First-principles data

| Crystal | Space group | Case | experiment | Method | Remark | Calculated band gap Eg [eV] |
|---|---|---|---|---|---|---|
| Ti2Nb2C3 | I4/mmm | on the lattice of Ti2W2C3 | - | HSE | - | 0.0 |
| oxide argyrodite Li6PO5Br | - | - | - | DSH | - | 9.1 |
| MnPt5 | Cmmm | +2% biaxial strain in the (010) plane, other dimensions held | - | SCAN+rVV10 | - | 0.0 |
| InGa3Al2P6 | Pmm2 | - | - | HSE | - | 2.1 |
| Li4BaSb2 | R-3m | - | - | HSE | - | 1.0 |
| ZnHg3Te4 | P-43m | - | - | HSE | - | 0.4 |
| ZrNiCu4 | F-43m | - | - | PBEsol+DMFT | - | 0.0 |
| Hg3SeTe2 | I-4m2 | -1.5% uniaxial strain along [100] | - | BEEF-vdW | - | 0.0 |
| La4Cu3Ge | Pmm2 | - | - | HISS | - | 0.0 |
| SrZnIn2Sn | I4mm | - | - | HSE | - | 0.0 |
| SrZrP2O8 | C2/m | - | - | HSE | - | 5.9 |
| KCN | Cc | - | - | evGW0@PBEsol | - | 9.7 |
| CdHg2S3 | Cmc21 | - | - | HSE | - | 1.1 |
| CrSiTe3 | R-3 | +2.4% uniaxial strain along [1-100] | unstrained CrSiTe3 (layered rhombohedral R-3): band gap 0.4 eV (single crystal, 300 K, UV-visible absorption) | HISS | - | 0.9 |
| Na2LiTaS4 | P-42m | +1% uniaxial strain along [100] | - | TPSSh | - | 4.0 |
| wolframite-type ScNbO4 | - | -1% uniaxial strain along [001] | unstrained ScNbO4 (monoclinic wolframite-type, P2/c): band gap 4.8 eV (powder, UV-vis diffuse reflectance) | HISS | - | 6.1 |
| Y2Co2In | Immm | - | - | HSE | - | 0.0 |
| ScBr3 | R-3 | - | optical gap 3.5 eV (p to d band edge, approximate, optical absorption) | rVV10 | - | 2.7 |
| Ti4C2AsP | P-6m2 | - | - | HISS | - | 0.0 |
| AgSbS | Pnma | - | - | HSE | - | 0.9 |
| BaCaPt2O6 | Amm2 | - | - | HSE | - | 2.7 |
| MgTe | R3m | - | MgTe (F-43m): band gap 3.6 eV | mBEEF | - | 3.4 |
| Cu2CdSnTe3S | Cm | - | - | GW (G0W0@HSE06) | - | 0.6 |
| TaPdIn | Cmcm | - | - | HSE | - | 0.0 |
| Zn2Mg2SeTe3 | R3m | +1% uniaxial strain along [11-20] | - | GW (G0W0@r2SCAN) | - | 2.8 |
| Cs3AgTe | P63/m | -1% uniaxial strain along [0001] | - | HSE | - | 0.0 |
| α-PbO | - | - | band gap 1.8 eV (tetragonal alpha-PbO (litharge), single crystal, reflectivity) | HISS | - | 2.2 |
| CaRhPtO6 | P312 | - | - | HSE | doubtful | 0.3 |
| InGa2AlP2As2 | Cm | - | - | DD-PBE0 | - | 1.5 |
| Ga2SbBi | P-4m2 | - | - | r2SCAN0 | - | 0.5 |
| Mo2RhCo | Pmmm | +1.2% uniaxial strain along [001] | - | BLYP | - | 0.0 |
| YCu3Al2 | P6/mmm | - | - | HSE | - | 0.0 |